Calculated properties

PtGeS in P213
functional: r²SCAN
remark: without LO-TO splitting
highest phonon wavenumber at q = 0 (without LO–TO splitting): 353 cm-1

alpha-HfNCl
functional: r²SCAN+D4
remark: without LO-TO splitting
highest phonon wavenumber at q = 0 (without LO–TO splitting): 691 cm-1
experiment: HfNCl (R-3m): highest zone-centre phonon = 633 cm⁻¹ (Raman spectroscopy)

ScClF2 in P4/mmm
functional: r²SCAN
remark: without LO-TO splitting
highest phonon wavenumber at q = 0 (without LO–TO splitting): 452 cm-1

LiTlCdO3 (lithium thallium cadmium oxide) in C2/m
functional: r²SCAN
remark: without LO-TO splitting
highest phonon wavenumber at q = 0 (without LO–TO splitting): 473 cm-1